formula; space group; system; method; result; lab value
O6Si2Zr; C222, orthorhombic; (100) in-plane biaxial strain of -3%; GGA-PBEsol; m_e* 0.60 m0; -
AlGaO8Sc2Zn2; Pm, monoclinic; -; GGA-PBEsol; average of the 4 shortest interatomic distances from the Zn site 1.976 Å; -
PtSiTi; F-43m, cubic; -; PET-OMat-S (machine-learned potential); volume per atom 17.1 Å^3/atom; -
Al2GaN4Y; C2/m, monoclinic; -; LDA; m_e* 0.43 m0; -
ZrTa2Nb3N6; Cm; -; PET-MAD-S 1.6 (machine-learned potential); formation energy -1.43 eV per atom; -
SSe2Zn3; I-4m2, tetragonal; -; GGA-PBEsol; K_0 69 GPa; -
GaIn2BN4; Cm; -; GGA-PBE; harmonic mean of the directional hole effective masses 0.179 m0; -
2H-WSe2; P63/mmc; at 4 GPa; LDA; volume per atom 18.6 Å^3/atom; WSe2 (P63/mmc) at ambient pressure: volume 20.26 Å³/atom (diffraction)
Co7Fe8Ni; P4/mmm, tetragonal; (001) in-plane biaxial strain of -0.5%; GGA-PBE; calculated E_gap 0.00 eV; -
ReS8Sn2Ta; Pmm2, orthorhombic; -; r²SCAN+rVV10; formation energy -0.50 eV per atom; -
AsF6Li; R-3, rhombohedral; -; vdW-DF-cx; volume per atom 12.0 Å^3/atom; -
RbNaSe; Cmcm; -; WC; wavenumber of the lowest-lying optical phonon at the Brillouin zone centre (negative if imaginary) 22.06 1/cm; -
Ni3B; Pnma; at 12 GPa; WC; N(E) within ~0.4 eV of E_F 0.840 states/eV per atom; -
CSi3O8; P3; -; HSE; calculated E_gap 7.61 eV; -
TiTaGe4; F222; +0.5% biaxial strain in the (100) plane; GGA-PBE; calculated E_gap 0.00 eV; -
LaZn; Pm-3m, cubic; lattice parameters set to YZn values; r²SCAN; calculated E_gap 0.00 eV; unstrained LaZn (B2, Pm-3m): band gap 0 eV (a metal, no gap)